Computed values

Within HSE06+D3, orthoferrite SmFeO3 is found to have an E_f of -2.80 eV atom⁻¹. Measurements on it find a formation enthalpy of -1355 kJ/mol, or -2.809 eV/atom (298.15 K, solid-state electrochemical cells and DSC). Within HSEsol, D022 TaAl3 in I4/mmm is found to have an E_f of -0.40 eV atom⁻¹. Measurements on it find a formation enthalpy of -95.3 kJ/mol (298 K, Knudsen effusion mass spectrometry). LuMnO3 in P63cm was studied in r2SCAN+D3, where its G_iso equals 80.8 GPa, its effective isotropic Young modulus Y equals 211 GPa, its Poisson's ratio (polycrystalline average) equals 0.305, its elastic modulus C11 equals 244 GPa, its elastic modulus C12 equals 128 GPa and its elastic modulus C13 equals 135 GPa. Within HSE06+D3, orthorhombic holmium cobaltite is found to have an E_f of -2.63 eV atom⁻¹. ZrLa2S5 in Pnma was studied in r2SCAN0, where its volume per atom equals 22.1 Å³ per atom. In the lab, ZrLa2S5 (Pnma) shows a volume of 21.71 Å³/atom (100 K, diffraction). Within LAK, cubic spinel cadmium chromite (remark: without LO-TO splitting) is found to have a maximum zone-center phonon frequency (no LO-TO splitting) of 689 1/cm. In experiments on it, the highest zone-centre phonon is 647 cm⁻¹ (cubic spinel, single crystal, 290 K, Raman scattering). Within HSE06+D3, GdMnO3 in Pnma is found to have a lattice parameter a of 5.828 angstrom, a unit-cell parameter b of 7.360 angstrom and a c of 5.279 angstrom. Experimentally, GdMnO3 (Pnma) has a = 5.866, b = 7.431, c = 5.318 Å (diffraction, on the paper's own axes). EuCdGeS4 in Ama2 was studied in PBE0, where its calculated Eg (direct) equals 3.02 eV. In experiments on it, the band gap is 2.5 eV (orthorhombic).